Computed values

## CoAl (R-3m), +1% biaxial strain in the (0001) plane
LAK results
near-Fermi-level density of states (DOS, window half-width ≈ 0.2 eV): 0.499 states/eV per atom
average Fermi velocity: 4.648 10⁵ m/s
near-E<sub>F</sub> spin polarization: -44.51 %
maximum site-projected spin moment: 1.569 Bohr magnetons

## Sr<sub>2</sub>FeVO<sub>6</sub> (P4/mmm, no. 123), at 8 GPa
DFT (PBEsol) results
a: 3.765 Å
lattice constant c: 7.473 Å
crystal density: 5.925 g/cm³
average nearest-neighbor distance: 2.012 Å
shortest V–neighbor distance in the first coordination shell: 1.833 Å
largest V–ligand distance in the first coordination shell: 1.883 Å

## ordered In<sub>0.5</sub>GaAl<sub>0.5</sub>O<sub>3</sub> (R3, no. 146)
DFT-LDA results
reciprocal of the direction-averaged inverse hole effective mass: 1.701 m₀

## SnSeTe (P6<sub>3</sub>mc, no. 186), at 1 GPa
DFT-LDA results
near-Fermi-level density of states (DOS, window half-width ≈ 0.2 eV): 0.563 states/eV per atom

## WReS2Se2 (P3m1)
PBE+D3(BJ) results
ΔH<sub>f</sub>: -0.50 eV atom⁻¹

## SnPtSe4, sheet, on the lattice of SnPtS4
DFT (PBE) results
ionization potential (IP): 5.27 eV

## Sr<sub>3</sub>NiIrO<sub>6</sub> (R-3c, no. 167)
DFT (PBEsol) results
net spin moment: 0.11 μB/atom

## ordered Ta<sub>0.5</sub>Nb<sub>0.5</sub>Al<sub>3</sub> (C2/m, no. 12), +1.6% uniaxial strain along [001]
DFT (PBEsol) results
near-Fermi-level density of states (DOS, window half-width ≈ 0.4 eV): 0.172 states/eV per atom
ΔE vs. the undeformed cell: 3.087 meV per atom
uniaxial normal stress (compression negative): 3.994 GPa

## ordered Ta<sub>0.8</sub>Nb<sub>0.2</sub>C (R-3m, no. 166), -1% biaxial strain in the (0001) plane
DFT (PBE) results
a: 3.136 Å
lattice constant c: 39.08 Å
crystal density: 13.12 g/cm³
average nearest-neighbor distance: 2.227 Å
shortest C–neighbor distance in the first coordination shell: 2.219 Å
largest C–ligand distance in the first coordination shell: 2.240 Å

## Na<sub>8</sub>Mn<sub>5</sub>O<sub>10</sub> (Cm, no. 8)
PBE+U results
net spin moment: 0.74 μB/atom

## Eu2In2O2S3 (C2/m)
PBE+U results
maximum site-projected spin moment: 6.710 Bohr magnetons

## germanous oxide (P4/nmm, no. 129)
DFT-LDA results
average electron effective mass: 0.28 m₀

## Zr<sub>2</sub>N<sub>2</sub>S (P6<sub>3</sub>/mmc, no. 194)
DFT (PBEsol) results
crystal density: 5.655 g/cm³
a: 3.596 Å
observed: a = 3.611, c = 12.818 Å (diffraction)

## Se (P3121)
r2SCAN+D3(BJ) results
remark: doubtful: it relaxed to a cell whose proportions differ from the given one's by over 8%; without LO-TO splitting
highest optical phonon frequency at Γ: 234 cm^-1
observed: highest zone-centre phonon 233 cm⁻¹ (trigonal, vibrational spectroscopy)

## Ag<sub>3</sub>Hg (Pm-3m, no. 221)
PET-OMAD-S (machine-learned potential) results
mean atomic volume: 17.5 Å^3/atom

## zinc tin trioxide (R32, no. 155)
DFT-LDA results
average electron effective mass: 0.19 m₀

## PdSi (F-43m)
PET-OMAD-S (machine-learned potential) results
ΔH<sub>f</sub>: -0.01 eV atom⁻¹
observed: PdSi (Pnma): formation enthalpy -57.8 kJ/mol, or -0.3 eV/atom

## ordered Si<sub>0.5</sub>Ge<sub>0.5</sub> (P6<sub>3</sub>/mmc, no. 194), +1.2% uniaxial strain along [11-20]
Tersoff (force field) results
mean atomic volume: 21.4 Å^3/atom

## body-centered cubic elemental tantalum, +1.5% biaxial strain in the (110) plane
PET-OMat-S (machine-learned potential) results
ΔE vs. the undeformed cell: 4.187 meV per atom
average in-plane stress (σ<sub>xx</sub> + σ<sub>yy</sub>)/2 (tensile > 0): 2.526 GPa

## chalcopyrite CGSe, +1% uniaxial strain along [110]
HSEsol results
calculated lowest direct band-gap energy E<sub>dir</sub>: 1.236 eV
observed: unstrained CuGaSe2 (I-42d): band gap 1.63 eV

## Ba<sub>4</sub>HfO<sub>6</sub> (R-3c, no. 167), -0.5% biaxial strain in the (0001) plane
DFT (PBE) results
a: 10.40 Å
lattice constant c: 12.96 Å
crystal density: 6.762 g/cm³
average nearest-neighbor distance: 2.361 Å
shortest O–neighbor distance in the first coordination shell: 2.130 Å
largest O–ligand distance in the first coordination shell: 2.130 Å

## ScInAl2N4 (I-4), -3% biaxial strain in the (001) plane
DFT-LDA results
calculated lowest direct band-gap energy E<sub>dir</sub>: 2.868 eV

## TiMoCN (P3m1), +1% uniaxial strain along [0001]
SCAN results
near-Fermi-level density of states (DOS, window half-width ≈ 0.2 eV): 0.879 states/eV per atom
average Fermi velocity: 2.669 10⁵ m/s

## InScZnO<sub>4</sub> (R3m, no. 160), +1.6% biaxial strain in the (11-20) plane
DFT (PBEsol) results
reciprocal of the direction-averaged inverse hole effective mass: 1.792 m₀
ΔE vs. the undeformed cell: 3.993 meV per atom
average in-plane stress (σ<sub>xx</sub> + σ<sub>yy</sub>)/2 (tensile > 0): 3.344 GPa

## Cs<sub>2</sub>Ni<sub>3</sub>P<sub>2</sub>I<sub>2</sub> (Fmm2, no. 42), -1% biaxial strain in the (100) plane
DFT (PBEsol) results
a: 6.347 Å
unit-cell edge length b: 14.79 Å
lattice constant c: 10.76 Å
crystal density: 4.980 g/cm³
average nearest-neighbor distance: 2.582 Å
shortest Cs–neighbor distance in the first coordination shell: 3.585 Å

## elemental iron (Fm-3m, no. 225)
SevenNet-l3i5 (machine-learned potential) results
bulk elastic modulus: 123 GPa
observed: Fe (Im-3m): bulk modulus 168.3 GPa (isothermal)

## NaTi4Ni3O12 (Im-3)
PBE+U results
maximum site-projected spin moment: 1.690 Bohr magnetons

## SnO2 (P3221)
DFT (r2SCAN) results
mean atomic volume: 16.7 Å^3/atom
observed: SnO2 (P42/mnm): volume 11.91 Å³/atom (diffraction)

## L10 iron palladium
BLYP results
net spin moment: 1.62 μB/atom
observed: Fe0.5Pd0.5 (alloy, Fm-3m): saturation moment per atom 1.586 μB

## ordered Sc<sub>0.375</sub>Ga<sub>0.25</sub>Al<sub>0.375</sub>N (P3m1, no. 156)
PET-MAD-S 1.6 (machine-learned potential) results
ΔH<sub>f</sub>: -1.44 eV atom⁻¹

## MgSnGe<sub>2</sub>N<sub>4</sub> (Cm, no. 8)
PET-MAD-S 1.6 (machine-learned potential) results
ΔH<sub>f</sub>: -0.18 eV atom⁻¹

## RbGeBrI<sub>2</sub> (Cm, no. 8)
DFT (PBEsol) results
shortest Rb–neighbor distance in the first coordination shell: 3.758 Å
largest Rb–ligand distance in the first coordination shell: 4.170 Å